Simulation summary

NbO2 [Fddd]; LDA; lattice constant a 5.629 Å; lattice constant b 5.630 Å; lattice constant c 8.636 Å; density 6.063 g/cm³; mean distance to the nearest neighbour 1.991 Å; mean distance from Nb to its 6 nearest neighbours 2.035 Å; vs measured: NbO2 (I41/a): density = 5.9 g/cm³ (X-ray)
trigonal Mo1 Nb1 S8 W2 [P3m1, no. 156], In_W (site 1 of 2), 1 in 6; PBE+D3(BJ); lattice constant a 3.229 Å; lattice constant c 23.95 Å; mean distance from the doped site to its 6 nearest neighbours 2.608 Å; change in volume per atom 2.195 %
3R-GaSe; r²SCAN+D3(BJ); lattice constant a 3.754 Å; lattice constant c 24.09 Å; density 5.040 g/cm³; mean distance to the nearest neighbour 2.443 Å; mean spacing of the layers 8.028 Å; vs measured: a = 3.755, c = 23.92 Å (3-layer polytype); GaSe (hexagonal (lamellar)): density = 5.01 g/cm³
SnGeSi [Pmm2], In substituting for Sn (site 3 of 4), 25% In; r²SCAN; lattice constant a 4.039 Å; lattice constant b 4.139 Å; lattice constant c 18.28 Å; mean distance from the doped site to its 4 nearest neighbours 2.755 Å; change in volume per atom -0.307 %
trigonal Co2 Ir1 [P3̄m1, no. 164], under -0.8% of biaxial strain in the (0001) plane; PBEsol; lattice constant a 2.589 Å; lattice constant c 12.20 Å
monoclinic As2 Cu2 Mn1 Ni1 [P2₁/m, no. 11], Sb_As (9-fold site), 12.5% Sb; PBE; lattice constant a 6.523 Å; lattice constant b 3.686 Å; lattice constant c 7.402 Å; mean distance from the doped site to its 9 nearest neighbours 2.672 Å; change in volume per atom 1.736 %
hexagonal ReB₂; PBE; lattice constant a 2.912 Å; lattice constant c 7.490 Å; vs measured: a = 2.9, c = 7.478 Å (hexagonal, powder)
Ga3P2As [P3m1], Al substituting for Ga (next to 4 P), 1 in 12; PBEsol; lattice constant a 3.900 Å; lattice constant c 9.539 Å; mean distance from the doped site to its 4 nearest neighbours 2.376 Å; change in volume per atom 0.185 %
tetragonal Ca1 N2 [I4/mmm, no. 139]; PBEsol; lattice constant a 3.550 Å; lattice constant c 5.911 Å; density 3.035 g/cm³; mean distance to the nearest neighbour 1.612 Å; shortest distance between two atoms 1.253 Å; vs measured: a = 3.575, c = 5.984 Å (298 K, powder X-ray diffraction)
trigonal Mg2 N2 Sr1 [P3̄m1, no. 164]; PBE; lattice constant a 3.639 Å; lattice constant c 6.397 Å; density 3.717 g/cm³; mean distance to the nearest neighbour 2.294 Å; shortest distance between two atoms 2.177 Å; vs measured: a = 3.622, c = 6.359 Å
beta-InSe, As_Se, 1 in 16; PBE+D3(BJ); lattice constant a 4.057 Å; lattice constant c 16.58 Å; mean distance from the doped site to its 3 nearest neighbours 2.601 Å; change in volume per atom -0.408 %
rhombohedral Ga1 In1 Mg1 O4 [R3m, no. 160]; LDA; lattice constant a 3.308 Å; lattice constant c 25.01 Å; density 5.734 g/cm³; mean distance to the nearest neighbour 1.967 Å; shortest distance between two atoms 1.911 Å
orthorhombic Cd3 Te5 Zn2 [Imm2, no. 44], Cl_Te (next to 1 Cd and 3 Zn), 20% Cl; r²SCAN; lattice constant a 4.612 Å; lattice constant b 22.34 Å; lattice constant c 6.208 Å; mean distance from the doped site to its 4 nearest neighbours 2.639 Å; change in volume per atom -1.340 %
trigonal Pt1 Se1 Te1 [P3̄m1, no. 164], Fe_Pt (next to 6 Te), 1 in 8; PBE; lattice constant a 3.911 Å; lattice constant c 10.57 Å; mean distance from the doped site to its 6 nearest neighbours 2.564 Å; change in volume per atom -0.995 %
tetragonal Ir1 Ru1 Sn1 Zn1 [P4mm, no. 99]; PBEsol; lattice constant a 3.126 Å; lattice constant c 6.085 Å; density 13.33 g/cm³; mean distance to the nearest neighbour 2.657 Å; shortest distance between two atoms 2.644 Å
hexagonal Al1 I3 O9 [P6₃, no. 173]; PBE; lattice constant a 9.070 Å; lattice constant c 5.416 Å; density 4.748 g/cm³; mean distance to the nearest neighbour 1.842 Å; mean distance from Al to its 6 nearest neighbours 1.929 Å